First-principles data

compound & space group & functional & atomic volume [Å3/atom] & measured \\
\hline
Ta$_2$W & Fd$\bar{3}$m, No. 227 & GGA-PBE & 18.1 & - \\
Au$_2$HgSe$_4$Sn & I222, No. 23 & r2SCAN+rVV10 & 26.5 & - \\
F$_2$Mn$_5$Sb$_4$Sr$_2$ & P$\bar{4}$m2, No. 115 & r²SCAN & 23.4 & - \\
rutile FeF2 & P42/mnm & PBE+U & 12.9 & volume 12.17 Å³/atom (diffraction) \\
BNU$_2$ & Cmcm, No. 63 & r²SCAN & 14.9 & - \\
chalcopyrite-type LiN$_2$P & - & GGA-PBE & 9.5 & volume 9.31 Å³/atom (diffraction) \\
HgO$_4$S & C2/c, No. 15 & r2SCANh & 13.2 & HgO4S (Pmn21): volume 12.59 Å³/atom (diffraction) \\
KCr2F6 & Fm-3m & r²SCAN & 13.9 & - \\
1T-SSeV & - & r2SCAN+rVV10 & 19.1 & - \\
Be2B3 & I-4 & GGA-PBE & 6.9 & - \\
AgCl$_6$Tc & P$\bar{1}$, No. 2 & r2SCAN+rVV10 & 22.4 & - \\
Al$_3$ReTi$_4$ & I4/mmm, No. 139 & r²SCAN & 15.7 & - \\